Computed values

At the SevenNet-0 (machine-learned potential) level, the point defect $\mathrm{V_{Li}}^{0}$ in LiLuTe$_{2}$ in P$\bar{3}$m1, No. 164 (36-site supercell, all Δμ = 0 relative to the elemental phases) shows an E$_{form}$ of 1.31 eV. At the r2SCAN meta-GGA level, Be substituting for Si in YSi2 in P6/mmm (1 in 16) shows an a-axis length of 4.036 angstrom, a c-axis length of 4.003 angstrom, a doped-site bond distance d$_{avg}$, averaged over the 3 nearest neighbours of 2.239 angstrom and a volume change per atom of -1.615 %. According to optPBE-vdW, Sb$_{2}$SiTe$_{4}$ in R$\bar{3}$m, No. 166 has an elastic constant C$_{13}$ of 15.56 GPa, an elastic constant C$_{33}$ of 30.21 GPa, an elastic constant C$_{44}$ of 17.45 GPa and an isotropic Poisson ratio (VRH) of 0.219. At the HSE06 hybrid DFT level, Li$_{6}$O$_{6}$U in R$\bar{3}$m, No. 166 shows an average volume per atom of 11.3 Å3/atom. In the lab, it shows a volume of 11.35 Å³/atom (diffraction). According to HSE06 hybrid DFT, a neutral Mo vacancy (site 1 of 3) in TiMo5IrAg in Pmm2 (32-atom cell) has a density of states N(E) averaged over approximately E$_{F}$ ± 0.4 eV of 0.719 states/eV per atom. According to r2SCAN+D3(BJ), a neutral F interstitial in GaB4P5 in Imm2 (30-atom cell, from the pure elements) has an E$_{form}$ of 0.68 eV. According to r2SCAN meta-GGA, the (010) surface of Ir5Rh4 in Immm (8.1 Å film) has a work function of 4.74 eV. At the HSE06 hybrid DFT level, antifluorite CMg$_{2}$ shows a computed E$_{gap}$ of 1.40 eV. At the r2SCAN meta-GGA level, CrHfP in P$\bar{6}$2m, No. 189 shows an a-axis length of 6.602 angstrom, a c-axis length of 3.367 angstrom, a volumetric mass density of 10.25 g/cc, a mean NN distance of 2.481 angstrom and an average nearest-neighbor distance around P (CN = 6) of 2.501 angstrom. At the HSE06 hybrid DFT level, a (100) film of CaPd$_{2}$Sn (around 8 Å in thickness, indices relative to the ordered structure's axes) shows a computed E$_{gap}$ of 0.00 eV. At the r2SCAN+rVV10 level, NaBa2Sr2Ta3O12 in Fmmm (remark: doubtful: the cell and its end members may not have kept one structure) shows a ΔH$_{mix}$ relative to NaBa$_{4}$Ta$_{3}$O$_{12}$ (Im$\bar{3}$m) and NaSr$_{4}$Ta$_{3}$O$_{12}$ (Im$\bar{3}$m) of 2.484 meV atom⁻¹. According to r2SCAN+rVV10, the point defect $\mathrm{V_{O}}^{0}$ in AgCuO$_{2}$ in P6$_{3}$/mmc, No. 194 (periodic cell with 32 atoms) has a density of states N(E) averaged over approximately E$_{F}$ ± 0.4 eV of 0.224 states/eV per atom, a spin polarization near E$_{F}$ of -24.08 %, a total magnetization of the cell of 13.97 Bohr magnetons and a highest spin moment of any atom of 0.981 Bohr magnetons. At the GGA-PBEsol level, the point defect $\mathrm{V_{Te}}^{0}$ in Pb$_{2}$SeTe in P4/nmm, No. 129 (32-site supercell, all Δμ = 0 relative to the elemental phases) shows an E$_{form}$ of 1.87 eV. At the r2SCAN+rVV10 level, the point defect $\mathrm{V_{La}}^{0}$ in CrLa$_{2}$O$_{6}$Zn in R$\bar{3}$, No. 148 (periodic cell with 40 atoms) shows a total magnetization of the cell of 5 Bohr magnetons and a highest spin moment of any atom of 1.566 Bohr magnetons. According to GGA-PBEsol, alpha-O$_{3}$W in P4/nmm, No. 129 has a bulk modulus B of 184 GPa. Measurements on O3W (P21/c) find a bulk modulus of 27 GPa. According to HSE06 hybrid DFT, Ca$_{2}$MgO$_{3}$(100) in Immm, No. 71 (film thickness 9.7 Å) has a mean NN distance of 2.121 angstrom, a film thickness t from the outermost nuclear positions of 8.132 angstrom and a separation of the closest pair of atoms of 1.941 angstrom. At the r2SCAN meta-GGA level, the point defect $\mathrm{Li_{In}}$ in CdIn$_{2}$O$_{4}$ in I4$_{1}$/amd, No. 141 (substitution level 1/8) shows an a-axis length of 6.473 angstrom, a c-axis length of 9.144 angstrom, a doped-site bond distance d$_{avg}$, averaged over the 6 nearest neighbours of 2.190 angstrom and a volume change per atom of -1.645 %. According to GGA-PBEsol, CrMnNb$_{2}$(110) in Fm$\bar{3}$m, No. 225 (film thickness 4.3 Å) has a net spin moment of 0.67 μB per atom. At the PET-OMat-S (machine-learned potential) level, Mo$_{3}$Nb$_{4}$V$_{2}$ in P$\bar{3}$m1, No. 164 shows an average volume per atom of 16.4 Å3/atom. At the GGA-PBEsol level, Ba2RhNi2 in R-3m shows an average volume per atom of 28.5 Å3/atom. According to SevenNet-0 (machine-learned potential), the point defect $\mathrm{Au_{Cu}}^{0}$ in Au$_{3}$CuPd$_{2}$ in C2/m, No. 12 (36-site supercell, all Δμ = 0 relative to the elemental phases) has an E$_{form}$ of 0.22 eV. According to HSE06 hybrid DFT, the (11-20) surface of MgCd2ZnSe4 in P3m1 (4.2 Å film) has a computed E$_{gap}$ of 3.36 eV. According to MS2, the (11-20) surface of GaAlPAs in P3m1 (7.8 Å film) has an ionization potential (IP) of 5.68 eV. According to BLYP, BiCs$_{3}$CuRb$_{2}$Sb in R3m, No. 160 has a bulk modulus B of 12 GPa. At the r2SCAN meta-GGA level, Al$_{7}$Cd$_{6}$GaPt$_{2}$Sr$_{4}$ in I$\bar{4}$2m, No. 121 shows a volumetric mass density of 6.074 g/cc, a mean NN distance of 2.825 angstrom, an average nearest-neighbor distance around Ga (CN = 4) of 2.769 angstrom and an average nearest-neighbor distance around Al (CN = 4) of 2.668 angstrom. According to GGA-PBEsol, La$_{5}$NiTe$_{2}$(100) in Pbam, No. 55 (film thickness 4.0 Å) has a work function of 2.77 eV. At the HSE06+D3(BJ) level, a sheet of Al$_{2}$GaTe$_{3}$ in C2/m, No. 12 (2L) shows a computed E$_{gap}$ of 2.25 eV. According to r2SCAN+D3(BJ), a sheet of Br$_{8}$Nb$_{3}$ in P$\bar{3}$m1, No. 164 (1 monolayer) has a mean NN distance of 2.629 angstrom, a height difference Δz between the highest and lowest atoms of 3.752 angstrom and an a-axis length of 7.092 angstrom. According to r2SCAN meta-GGA, a neutral Ti-on-Zr antisite (site 1 of 2) in Zr2TiRuN4 in P21/m (32-atom cell) has a density of states N(E) averaged over approximately E$_{F}$ ± 0.4 eV of 0.258 states/eV per atom. At the DFT-LDA level, a sheet of IO$_{2}$Ta in Cmcm, No. 63 (1 monolayer) shows a m$_{e}$* of 0.29 m0. According to r2SCAN+rVV10, the point defect $\mathrm{Ge_{Si}}$ in NbNiSi in P4/nmm, No. 129 (substitution level 1/8) has a density of states N(E) averaged over approximately E$_{F}$ ± 0.4 eV of 0.663 states/eV per atom. At the HSE06 hybrid DFT level, Au$_{4}$Cu$_{4}$Ge(001) in I4/mmm, No. 139 (film thickness 7.5 Å) shows a computed E$_{gap}$ of 0.00 eV.